Simulation summary

Q: What does DFT (r2SCAN) give for a disordered solid solution of Cu₂Si₀.₇₅Ge₀.₂₅Se₃ in Cc, monoclinic?
A: The average volume per atom is 20.9 A^3/atom.

Q: What does r²SCAN+rVV10 give for a random alloy of MgSe0.889S0.111 in F-43m?
A: The average volume per atom is 25.6 A^3/atom.

Q: What does DFT (r2SCAN) give for rhombohedral NiFe₅O₈ in R3̄m, rhombohedral?
A: The average volume per atom is 10.3 A^3/atom.

Q: What does DFT (r2SCAN) give for a disordered solid solution of SrₓBa₁₋ₓWO₄ (x = 0.25) in I4₁/a, tetragonal?
A: The average volume per atom is 16.3 A^3/atom.

Task: estimate the DFT (r2SCAN) result for hexagonal Sc₂O₂S in P6₃/mmc, hexagonal.
Answer: average volume per atom 13.5 A^3/atom
Experiment gives it a volume of 13.43 Å³/atom (diffraction).

Q: What does DFT (r2SCAN) give for monoclinic CuCdAlS₃ in Cm, monoclinic?
A: The average volume per atom is 20.5 A^3/atom.

Q: What does DFT (r2SCAN) give for monoclinic Mo₂SbS₂ in P2₁/m, monoclinic?
A: The average volume per atom is 19.2 A^3/atom.
Experiment gives it a volume of 18.68 Å³/atom (diffraction).

Q: What does DFT (r2SCAN) give for orthorhombic CaV₄O₆ in Cmcm, orthorhombic?
A: The average volume per atom is 10.3 A^3/atom.

Task: estimate the r²SCAN+rVV10 result for EuMn2O8 in P-3m1.
Answer: average volume per atom 14.1 A^3/atom

Task: estimate the DFT (r2SCAN) result for trigonal Hf₂NbC₃ in P3̄m1, trigonal.
Answer: average volume per atom 12.0 A^3/atom

Task: estimate the r²SCAN+rVV10 result for a disordered solid solution of MoₓSn₁₋ₓS₂ (x = 0.949) in R3m, rhombohedral.
Answer: average volume per atom 18.3 A^3/atom

Task: estimate the r²SCAN+rVV10 result for a disordered solid solution of CdₓMg₁₋ₓSe (x = 0.114) in P6₃mc, hexagonal.
Answer: average volume per atom 26.3 A^3/atom

Q: What does r²SCAN+rVV10 give for a disordered solid solution of PtₓHf₁₋ₓSe₂ (x = 0.762) in P3̄m1, trigonal?
A: The average volume per atom is 22.9 A^3/atom.

Q: What does r²SCAN+U give for a disordered solid solution of MgₓMn₁₋ₓV₂O₄ (x = 0.5) in I4₁/a, tetragonal?
A: The average volume per atom is 10.9 A^3/atom.

Q: What does r²SCAN+rVV10 give for C8H6Br2Cu2N4 in P21/c?
A: The average volume per atom is 12.3 A^3/atom.
In the lab, C8H6Br2Cu2N4 (P21/c) shows a volume of 12.88 Å³/atom (296 K, diffraction).

Task: estimate the r²SCAN+rVV10 result for 2H-MoS2 in P63/mmc.
Answer: average volume per atom 18.1 A^3/atom
Experimentally, MoS2 (P63/mmc) has a volume of 17.86 Å³/atom (diffraction).